Computed values

DFT-LDA predicts that LaMg₂Si₂ (space group I4/mmm) has an electronic DOS in a window of about ±0.2 eV centered on the Fermi energy of 0.466 states/eV per atom.
DFT (PBEsol) gives CdHg2ZnS4 (space group I-42m) a formation enthalpy of -0.5 eV/atom.
r2SCAN meta-GGA predicts that CaY₂S₃O (space group Cm) (remark: without LO-TO splitting) has a highest-frequency Γ mode without LO–TO splitting of 408 cm-1.
r2SCAN meta-GGA predicts that Ba2LiAuAs2 (space group P-6m2) (-1% biaxial strain in the (10-10) plane) has a V/N of 27 A^3/atom.
DFT (PBEsol) predicts that ZrCoGa₅ (space group P4/mmm) has a formation enthalpy of -0.5 eV/atom.
HSE06 hybrid DFT gives IrCuAl₄ (space group I422) (remark: doubtful: it includes the strain energy of another functional's geometry) a formation enthalpy of -0.5 eV/atom.
MS-PBEl gives Pt4P3N5 (space group R3) a calculated energy band gap of 0.3 eV.
DFT-LDA predicts that NbNiPt (space group C2/c) (+4.5% biaxial strain in the (001) plane, other dimensions held) has an electronic DOS in a window of about ±0.2 eV centered on the Fermi energy of 0.774 states/eV per atom.
Experimentally, Ag2S (P21/c) has a volume of 17.97 Å³/atom (diffraction). PET-OMAD-S (machine-learned potential) predicts that Ag2S (space group Cmcm) has a V/N of 19 A^3/atom.
revTPSS gives VWRhPt (space group Pmmm) an electronic DOS in a window of about ±0.2 eV centered on the Fermi energy of 0.540 states/eV per atom and a mean magnitude of the group velocity on the Fermi surface of 5.887 10⁵ m/s.
HISS predicts that MnPt5 (space group Cmmm) has a V/N of 15 A^3/atom.
PET-MAD-S 1.6 (machine-learned potential) gives potassium metaniobate (space group P4mm) (uniaxial strain ε = -3% along [001]) a total energy per atom referenced to zero strain of 3.763 meV atom⁻¹ and a longitudinal stress in uniaxial tension (+) or compression (−) of -3.487 GPa.
optPBE-vdW gives Mo₃Ru (space group Immm) an electronic DOS in a window of about ±0.2 eV centered on the Fermi energy of 0.998 states/eV per atom and a mean magnitude of the group velocity on the Fermi surface of 4.086 10⁵ m/s.
HISS+SOC gives CsSiTe₃ (space group P-1) a lowest zone-center optical phonon frequency (negative if imaginary) of 29.76 cm-1.
r2SCAN+rVV10 gives Cr₃N₂ (space group R-3m) (uniaxial strain ε = -1.6% along [1-100]) an electronic DOS in a window of about ±0.2 eV centered on the Fermi energy of 0.682 states/eV per atom, a total energy per atom referenced to zero strain of 3.572 meV atom⁻¹ and a longitudinal stress in uniaxial tension (+) or compression (−) of -8.451 GPa.
DFT (PBEsol) gives Cu₂YGaSe₄ (space group I-42m) a V/N of 23 A^3/atom.
PET-OMAD-S (machine-learned potential) gives AlB₃P₃As (space group Pm) (remark: without LO-TO splitting) a highest-frequency Γ mode without LO–TO splitting of 766 cm-1.
DFT-LDA gives V₄MoC₄ (space group I4/m) an electronic DOS in a window of about ±0.2 eV centered on the Fermi energy of 0.513 states/eV per atom.
EAM (force field) predicts that Mo₃Co₃Al₂ (space group R32) (under 8 GPa) has a V/N of 14 A^3/atom.
evGW0@r2SCAN gives AlB2P2As (space group I-4m2) (+2% biaxial strain in the (001) plane) a calculated energy band gap of 1.6 eV.
DFT (PBEsol) predicts that GdYIr₃Ga (space group R3m) (under 12 GPa) (remark: without LO-TO splitting) has a highest-frequency Γ mode without LO–TO splitting of 317 cm-1.
PET-OMAD-S (machine-learned potential) gives B₃AlPSb₃ (space group R3m) a formation enthalpy of 0.3 eV/atom.
MACE-MPA-0 (machine-learned potential) predicts that CoRu3 (space group C2/m) (remark: without LO-TO splitting) has a highest-frequency Γ mode without LO–TO splitting of 180 cm-1.
DFT (PBEsol) gives ordered Ge₀.₇₅Si₀.₂₅ (space group P-4m2) (uniaxial strain ε = +1.5% along [001]) a V/N of 22 A^3/atom.
r2SCAN meta-GGA predicts that BaIrSiO₆ (space group P312) (uniaxial strain ε = -1% along [11-20]) has a V/N of 14 A^3/atom.
HSE06 hybrid DFT gives Ag₂In (space group Cmcm) a V/N of 19 A^3/atom.
r2SCAN meta-GGA gives SrMgO₂ (space group P4/nmm) a calculated energy band gap of 3.8 eV.
WC predicts that Al3InP3As (space group Pmm2) has a calculated min. direct gap of 1.475 eV.
DFT (PBEsol) gives LuZnPO (space group R-3m) (-2.4% [1-100] uniaxial strain, lateral dimensions fixed) a total energy per atom referenced to zero strain of 5.897 meV atom⁻¹ and a longitudinal stress in uniaxial tension (+) or compression (−) of -5.201 GPa.
r2SCAN+rVV10 predicts that Sc4AsP2Bi (space group P2/m) (remark: doubtful: it includes the strain energy of another functional's geometry) has a formation enthalpy of -1.4 eV/atom.
optB88-vdW gives LaCo (space group R-3m) a lowest zone-center optical phonon frequency (negative if imaginary) of 51.49 cm-1.
DFT-LDA gives Ta₄VCN₄ (space group P3m1) (remark: doubtful: it includes the strain energy of another functional's geometry) a formation enthalpy of -1.3 eV/atom.